Computed values

As measured, Ga2O3 (C2/m) has a volume of 10.44 Å³/atom (273 K, diffraction). With r2SCAN+rVV10, we obtain for Ga2O3 (P-3m1) a V/N of 11 Å^3/atom. With HSEsol, we obtain for Rb2BaCa2HfO6 (C2/m) a V/N of 16 Å^3/atom. Calculations on the niobium molybdenum oxide NbMo2O8 (P21/m) with r2SCAN+rVV10 yield a calculated density of 4.84 g/cm³, an energy relative to the most stable decomposition products of 24 meV atom⁻¹, an atomization energy per atom of 6.13 eV/atom and a total DOS at the Fermi energy of 0.12 per eV per atom. With DFT-r2SCAN, we obtain for the manganese arsenide MnAs2 (Pnnm) a largest site-resolved magnetic moment of 3.26 μB, a saturation magnetization of 0.00 T, an absolute DOS spin polarization at EF of 0.00 % and an E(lowest non-FM order) − E(FM) of -34 meV per magnetic atom. With DFT-r2SCAN, we obtain for the (10-11) surface of iron aluminum silicide Fe4AlSi3 (R3) (remark: on the FeAl side of (10−11), next to Al and Fe) a dissociative chemisorption energy of NH3 with fragments on neighbouring sites at the r²SCAN level of -1.31 eV. With r2SCAN+U, we obtain for (H3O)PbFe5(HSO4)6(SO4)6 (P1) (remark: the magnetic order is undecided) a largest site-resolved magnetic moment of 4.06 μB, a saturation magnetization of 0.06 T and an E(lowest non-FM order) − E(FM) of -4 meV per magnetic atom. As measured, PbZrO3 (Amm2) has a volume of 14.36 Å³/atom (diffraction). With DFT-r2SCAN, we obtain for the lead zirconium oxide PbZrO3 (Amm2) a V/N of 15 Å^3/atom. With DFT-HSE06, we obtain for the cesium thallium bismuth oxide Cs2TlBiO3 (P213) a V/N of 28 Å^3/atom. Calculations on the niobium molybdenum oxide NbMoO4 (P21) with r2SCAN+rVV10 yield a V/N of 11 Å^3/atom. Calculations on the strontium chromium tungsten oxide Sr2CrWO6 (I4/mmm) with r2SCAN+U yield a largest site-resolved magnetic moment of 2.32 μB, a saturation magnetization of 0.00 T and an E(lowest non-FM order) − E(FM) of -94 meV per magnetic atom. With the study of a defect in HSE06 (with r2SCAN+rVV10's lattice and size correction), we obtain for a S vacancy in ordered In0.25Al0.75S (P63/mmc) a HSE06 donor charge transition level below the conduction band minimum of 2.00 eV, an acceptor transition level of the defect above the valence band maximum (HSE06) of 1.85 eV and a HSE06-calculated depth of the deepest sulfur vacancy defect level, measured from the nearer of the VBM and CBM of 0.29 eV. With r2SCAN+rVV10, we obtain for the cesium zirconium nitride CsZr4N5 (P63/mmc) a compression modulus of 169 GPa. Calculations on Bi3SbS6 (Pm) with r2SCAN+rVV10 yield a V/N of 26 Å^3/atom. Calculations on Gd3Lu5Sc2H10O10 (P-4m2) with DFT-HSE06 yield a ΔHf of -2.3 eV/atom. As measured, HfAl2 (P63/mmc) has a density of 7.532 g/cm³ (X-ray). Calculations on C14 HfAl2 (P63/mmc) with DFT-r2SCAN yield a calculated density of 7.56 g/cm³, an energy relative to the most stable decomposition products of -52 meV atom⁻¹, an atomization energy per atom of 5.06 eV/atom and a total DOS at the Fermi energy of 0.28 per eV per atom. With r2SCAN+rVV10, we obtain for the cesium hydride Cs2H (P-3m1) a magnetic moment per atom of 0.0 μB per atom. Calculations on the magnesium zinc beryllium telluride MgZn2Be2Te5 (C2) with DFT-r2SCAN yield a magnetic moment per atom of 0.0 μB per atom. With DFT-r2SCAN, we obtain for the copper magnesium oxide Cu6MgO8 (Fm-3m) a V/N of 12 Å^3/atom. With RPBE, we obtain for the (110) surface of ScTi2Ru4Bi (I4/mmm) an adsorption energy of intact N2 (RPBE) of -1.02 eV. Calculations on NaBa4SiS4 (C2) with DFT-r2SCAN yield a calculated density of 3.82 g/cm³ and an atomization energy per atom of 4.49 eV/atom. Calculations on LaWSbO6 (P21/c) with DFT-r2SCAN yield a V/N of 15 Å^3/atom. Calculations on the copper chromium oxide CuCrO4 (Cmcm) with r2SCAN+U+rVV10 yield a magnetic moment per atom of 0.0 μB per atom. With r2SCAN+rVV10, we obtain for the actinium indium arsenide Ac5InAs4 (Cmcm) a V/N of 34 Å^3/atom. With DFT-r2SCAN, we obtain for Cu15Sb4BTe20 (P-4) a calculated E_gap of 0.0 eV.